Computed values

Sc2PbSnO6 in P4/mmm; SevenNet-l3i5 (machine-learned potential); lowest zone-center optical phonon frequency (negative if imaginary) -293.2 cm^-1
Al2Cu5Ni in #166, biaxially strained by -3% in the (11-20) plane, cell otherwise fixed; PBEsol (remark: doubtful); energy relative to the unstrained structure 28.39 meV per atom
Nb2Te in P-3m1; PBE; electronic density of states near the Fermi level (within about 0.2 eV) 0.982 states/eV per atom
AlGaNAs in #156; PBE; formation enthalpy -0.31 eV/atom
Cd3Se2Te in #156, biaxially strained by +3% in the (0001) plane, cell otherwise fixed; PBEsol; lowest zone-center optical phonon frequency (negative if imaginary) 30.16 cm^-1
Hg2La in #191; PET-OMat-S (machine-learned potential); volume 27.1 Å³/atom [measured: volume 25.83 Å³/atom (diffraction)]
Fe5Pt3 in Im-3m, on the lattice of Fe5Co3; PBEsol; electronic density of states near the Fermi level (within about 0.2 eV) 1.269 states/eV per atom; DOS spin polarization near E_F -60.97 %; largest local magnetic moment (spin contribution) 2.606 Bohr magnetons
Hf3W3CN5 in P3m1; PET-OMat-S (machine-learned potential) (remark: without LO-TO splitting); maximum zone-center phonon frequency (no LO-TO splitting) 710 cm^-1
tricobalt nitride in #182; PBE; magnetic moment 0.73 μ_B/atom
ω-titanium; LDA; electronic density of states near the Fermi level (within about 0.2 eV) 0.990 states/eV per atom; average Fermi velocity 2.332 10⁵ m/s
TlBPAs in #160; r²SCAN; volume 20.1 Å³/atom
NbSe2Br2 in C2/m, +3.6% biaxial strain in the (001) plane; PBE+D3(BJ); longest Br bond length in the first coordination shell 2.813 Å; strain component in the direction normal to (001) -1.859 %
Cr2SSe in P4mm; LDA; magnetic moment 0.15 μ_B/atom
BiLi in #123; PBE+D3; volume 23.0 Å³/atom
lead zirconate titanate 50/50 in #99; PBE0; theoretical minimum direct energy gap 4.104 eV
WSnO5 in #107; CHGNet 0.3.0 (machine-learned potential); lowest zone-center optical phonon frequency (negative if imaginary) -89.98 cm^-1
NiMoTi2 in #123; PBEsol (remark: without LO-TO splitting); maximum zone-center phonon frequency (no LO-TO splitting) 309 cm^-1
Fe2ZnSr3O6 in #123; LDA; formation enthalpy -2.24 eV/atom
TiSiC2 in P3m1; PBE; volume 11.8 Å³/atom
NaMn4F13 in I-4; r²SCAN; magnetic moment 0.89 μ_B/atom
HfZrNbN3 in I4mm, +1% biaxial strain in the (110) plane; PBEsol; energy relative to the unstrained structure 4.445 meV per atom; mean in-plane normal stress in the tension-positive convention 6.410 GPa
Ge3Si3N8 in #6, -1.5% isotropic strain within the (100) plane; PBE; theoretical minimum direct energy gap 3.509 eV
4H-germanium in #194; optB88-vdW; modulus of rigidity (Hill average) 39.01 GPa; E_VRH 95.41 GPa; single-crystal elastic constant C11 111.4 GPa; single-crystal elastic constant C12 31.92 GPa; single-crystal elastic constant C13 25.86 GPa; single-crystal elastic constant C33 126.7 GPa [measured: Ge (Fd-3m): shear modulus 55 GPa (polycrystal, 298 K), Young's modulus 138 GPa]
In5NP3As in #9, ordered Cc structure with 42% unlike-atom pairs; PBE+D3(BJ); ΔE relative to the Cm configuration -0.931 meV per atom
LiRuZn2 in Fm-3m; WC; electronic density of states near the Fermi level (within about 0.2 eV) 0.469 states/eV per atom; average Fermi velocity 5.004 10⁵ m/s
Sn3GeSi2 in Imm2; RPBE (remark: doubtful); electronic density of states near the Fermi level (within about 0.2 eV) 0.059 states/eV per atom
Ge2Sb2S5 in Cm, +0.8% uniaxial strain along [001]; r²SCAN (remark: doubtful: the cells may differ in a second way, such as a distortion that only some of them made, so their differences needn't come from the stated change); lattice parameter a 12.47 Å; D_calc 4.213 g/cm3; average nearest-neighbour interatomic distance 2.469 Å; smallest first-neighbour distance of germanium 2.364 Å; longest Ge bond length in the first coordination shell 3.292 Å; mean strain normal to the load axis -0.333 %
ScLiS2 in #156, at the lattice parameters of LiGaS2; PBEsol; average nearest-neighbour interatomic distance 2.304 Å
strontium tin oxide in #63; rigid-ion Morse (force field); ΔE (vs. Imma phase) 115.9 meV per atom
VTiO4 in #14, +0.5% isotropic strain within the (001) plane; MACE-MPA-0 (machine-learned potential); energy relative to the unstrained structure 0.500 meV per atom; mean in-plane normal stress in the tension-positive convention 1.504 GPa
MoW3C4 in #44, +1.5% [100] uniaxial strain; PBEsol; lattice parameter a 2.942 Å; unit-cell parameter b 11.26 Å; unit cell dimension c 4.991 Å; D_calc 13.96 g/cm3; average nearest-neighbour interatomic distance 2.184 Å; smallest first-neighbour distance of carbon 2.179 Å
B20 RuGe in #198, -3% [110] uniaxial strain; PBEsol; energy relative to the unstrained structure 10.38 meV per atom; uniaxial stress (tension positive) -7.679 GPa